With HSE06 hybrid DFT, we obtain for tetragonal GeSi2N4 (I-42d, No. 122) a computed widest gap near the Fermi level of 4.552 eV and a computed gap between filled and empty levels of 4.552 eV.

Calculations on a (100) slab of tetragonal HfZrO4 (I-4m2, No. 119) (8.0 Å film) with DFT (PBE) yield an electron affinity of 2.8 eV.

With DFT (PBEsol), we obtain for HfZrN2 (P-6m2) a density of states within about 0.2 eV of the Fermi level of 0.258 states/eV per atom, a shear modulus (Hill average) of 165.0 GPa, a Young's modulus (Hill average) of 412.6 GPa, an elastic constant C11 of 529.5 GPa, an elastic constant C12 of 153.3 GPa and an elastic constant C13 of 136.7 GPa.

With r2SCAN meta-GGA, we obtain for a (100) slab of orthorhombic CoFe (Cmmm, No. 65) (4.2 Å film) (remark: doubtful: it includes the strain energy of another functional's geometry) a surface energy of 2.8 J/m2.

Calculations on a Sb substitutional on S (SbS) (next to 3 In) in rhombohedral ZnIn2S4 (R3m, No. 160) (6.25% Sb) with DFT-LDA (remark: doubtful: the moment doesn't fit the electron count, so bands are partly filled on this k-mesh) yield a net spin moment of the cell of 0.554 μB and a largest spin moment on one atom of 0.161 μB.

With DFT (PBEsol), we obtain for a (001) slab of tetragonal Zr2N (P4_2/mnm, No. 136) (6.6 Å film) a density of states within about 0.2 eV of the Fermi level of 0.928 states/eV per atom.

Calculations on a (11-20) slab of trigonal GaAlNAs (P3m1, No. 156) (8.8 Å film) with DFT (PBEsol) yield a computed band gap of 0.5 eV.

Calculations on a (010) slab of oP10-CrB4 (10.9 Å film) with DFT (PBEsol) yield a density of states within about 0.2 eV of the Fermi level of 0.300 states/eV per atom.

Calculations on Ti2CuAl (P4/mmm) with r2SCAN meta-GGA yield a density of states within about 0.4 eV of the Fermi level of 0.603 states/eV per atom, a spin polarisation near the Fermi level of 9.34 % and a largest spin moment on one atom of 0.592 μB.

Calculations on a (010) slab of orthorhombic TiCrO4 (Cmmm, No. 65) (6.5 Å film) with DFT (PBE) yield a mean distance to the nearest neighbour of 1.855 Å, a distance between the film's outermost nuclei of 5.878 Å and a shortest distance between two atoms of 1.797 Å.

Calculations on monoclinic Ga6P3Sb2As (C2, No. 5) with r2SCAN meta-GGA yield a computed smallest direct gap of 0.771 eV.

Calculations on a (100) slab of monoclinic TiSiGe (C2/m, No. 12) (13.7 Å film) with r2SCAN meta-GGA (remark: doubtful: it includes the strain energy of another functional's geometry) yield a surface energy of 1.5 J/m2.

Calculations on a (001) slab of monoclinic GeSiO4 (P2_1/c, No. 14) (9.4 Å film) with LAK (remark: doubtful: it includes the strain energy of another functional's geometry) yield a surface energy of 1.8 J/m2.

Calculations on a (110) slab of tetragonal Na4H3F (P4/mmm, No. 123) (7.2 Å film) with HSE06@PBE yield a computed band gap of 4.3 eV.

Calculations on a two-dimensional structure of Bi2Te3 with DFT (PBE) yield an ionization potential of 5.4 eV.

With SevenNet-l3i5 (machine-learned potential), we obtain for rutile-type ZrO2 a volume of 13 Å³/atom. In the lab, ZrO2 (P21/c) shows a volume of 11.88 Å³/atom (diffraction).

Calculations on a (100) slab of tetragonal CdZn2Te3 (I-4m2, No. 119) (11.0 Å film) with DFT (PBEsol) yield a surface energy of 0.3 J/m2.

With r2SCAN+D3(BJ), we obtain for monoclinic Bi4Sb4S6TeSe5 (Pm, No. 6) a volume of 27 Å³/atom.

With DFT (PBEsol), we obtain for a (110) slab of zincblende ZnSe (F-43m, No. 216) (6.1 Å film) an electron affinity of 3.7 eV. When the (110) surface of ZnSe (F-43m) is measured, the electron affinity is 4.12 eV ((110) face, photoemission ionisation energy minus band gap).

With rev-vdW-DF2, we obtain for neutral interstitial H (H_i) in trigonal TiMoN2 (P-3m1, No. 164) (under +0.5% of biaxial strain in the (0001) plane, 36-atom cell) a density of states within about 0.4 eV of the Fermi level of 0.334 states/eV per atom.

Calculations on monoclinic GaAl3PSbAs2 (Pm, No. 6) with GFN1-xTB (tight binding) yield a volume of 23 Å³/atom.

Calculations on a (010) slab of monoclinic MgZnO2 (Cm, No. 8) (6.5 Å film) with DFT (PBE) (remark: doubtful: it includes the strain energy of another functional's geometry) yield a surface energy of 1.2 J/m2.

With optB88-vdW, we obtain for a two-dimensional structure of Ge4H (with F for the outermost H) an electron affinity of 7.2 eV.

With DFT (PBEsol), we obtain for the (100) surface of MgAg3 (I4/mmm) (10.2 Å film) a mean distance to the nearest neighbour of 2.841 Å, a distance between the film's outermost nuclei of 8.184 Å and a shortest distance between two atoms of 2.825 Å.

With DFT-LDA, we obtain for an O substitutional on F (OF) in hexagonal PbFCl (P6_3/mmc, No. 194) (12.5% O) a net spin moment of the cell of 1 μB and a largest spin moment on one atom of 0.854 μB.

With MACE-MPA-0 (machine-learned potential), we obtain for MgCd3Zn4O8 (P3m1) an elastic constant C44 of 24.27 GPa, a highest zone-centre vibration of the computed cell of 530.4 cm⁻¹, an energy of mixing from CdZnO2 and MgZnO2 in the P3m1 structure of -0.115 meV/atom, a Poisson's ratio (Hill average) of 0.374, a longitudinal speed of sound in a polycrystal of 5.103 km/s and a transverse speed of sound in a polycrystal of 2.286 km/s.

With TPSS, we obtain for a (11-20) slab of rhombohedral Zn2SSe (R3m, No. 160) (3.9 Å film) a computed band gap of 2.9 eV.

With DFT (PBEsol), we obtain for tetragonal SrAu2As2 (P4/nmm, No. 129) a density of states within about 0.2 eV of the Fermi level of 0.372 states/eV per atom.

Calculations on a (110) slab of cubic TiNbRu2 (Fm-3m, No. 225) (6.6 Å film) with optB88-vdW yield a density of states within about 0.2 eV of the Fermi level of 0.731 states/eV per atom.

With DFT-LDA, we obtain for a (100) slab of orthorhombic PbCdS2 (Pmn2_1, No. 31) (7.7 Å film) an electron affinity of 4.0 eV.

With r2SCAN meta-GGA, we obtain for a neutral Ga vacancy defect (VGa) (site 2 of 2) in monoclinic In2Ga2AlAs5 (Cm, No. 8) (30-atom cell) a computed gap between filled and empty levels of 0.000 eV.

With DFT (PBE), we obtain for β-tridymite SiO2 (P6_3/mmc, No. 194) a computed band gap of 5.3 eV. Measurements on SiO2 (quartz, P3121) find a band gap of 9.0 eV (approximate).